| Crystal | Symmetry | Case | lab value | Functional | Remark | Result |
|---|---|---|---|---|---|---|
| VAl₅ | P6₃22 | - | - | PBEsol | without LO-TO splitting | highest optical phonon frequency at Γ 414 cm^-1 |
| Zr₄PdAg | Cmmm | - | - | r2SCAN | - | density of electronic states g(E) within roughly 0.2 eV on either side of the Fermi level 0.490 states/eV per atom; unscreened plasma energy averaged over polarisation directions 3.664 eV; bulk resistivity × MFP, directional mean 20.70 10⁻¹⁶ Ω m² |
| TiCuAl₂ | P4/mmm | - | - | PBEsol+DMFT | - | largest local d moment surviving at long times in the paramagnet 0.176 μ_B; maximum instantaneous local moment of a d shell 1.675 μ_B; m*/m_band 1.143 |
| GaAlAs₂ | P3m1 | +1% isotropic strain within the (0001) plane | - | PBEsol | - | strain-induced change in total energy 2.156 meV atom⁻¹; mean in-plane stress σ∥ (positive = tensile) 1.573 GPa |
| Ti₄Mo₃Pt | Pmmm | - | - | HISS | - | density of electronic states g(E) within roughly 0.2 eV on either side of the Fermi level 0.843 states/eV per atom |
| Ga₃AlAs₄ | Cm | - | - | r2SCAN | - | avg. NN distance at the As site (4 neighbors) 2.467 Å |
| Na₂CuAs | Cmcm | ε_[001] = +1%, uniaxial | - | HSE06 | - | computed band-gap energy 1.3 eV |
| MoPbO2 | C2/m | - | - | r2SCAN+rVV10 | - | longitudinal wave speed cL in a polycrystal 4.054 km s⁻¹; S-wave velocity of the polycrystalline material 1.709 km s⁻¹; elastic-constant Debye temperature TD 229.6 K |
| MgThBr6 | P-31m | - | - | rVV10 | - | computed band-gap energy 3.3 eV |
| ScInO₃ | Pna2₁ | - | - | MACE-MPA-0+D3(BJ) (machine-learned potential) | - | elastic-constant Debye temperature TD 527.8 K |
| Cd3Zn2Se2Te3 | Imm2 | +1% biaxial strain in the (010) plane | - | PET-OMat-S (machine-learned potential) | - | minimum optical phonon frequency ω_min at the Γ point (imaginary modes negative) 30.81 cm^-1 |
| Hg₄SeTe₃ | P3m1 | - | - | r2SCAN | - | volume 34 Å³/atom |
| RbPbSbCl₆ | P312 | pressure: 0.5 GPa | - | r2SCAN | - | cell parameter a 7.265 Å; cell parameter along the c axis 6.731 Å; crystallographic density Dx 3.385 g/cm³; average nearest-neighbor distance 2.758 Å; minimum first-shell coordination distance d_min of Sb 2.668 Å; maximum first-shell Sb–neighbour separation r_max 2.668 Å |
| Ru₂Al₃ | I4/mmm | +2% uniaxial deformation along [100], cell otherwise fixed | - | HSE06 | - | minimum optical phonon frequency ω_min at the Γ point (imaginary modes negative) 143.4 cm^-1 |
| aluminum thiophosphate | I4̄ | -2% isotropic strain within the (001) plane | unstrained AlPS4 (P222): volume 23.99 Å³/atom (diffraction) | r2SCAN+D4 | - | volume 22 Å³/atom |
| rhombohedral BaTiO3 | R3m | - | volume 12.84 Å³/atom (diffraction) | r2SCAN | - | volume 13 Å³/atom |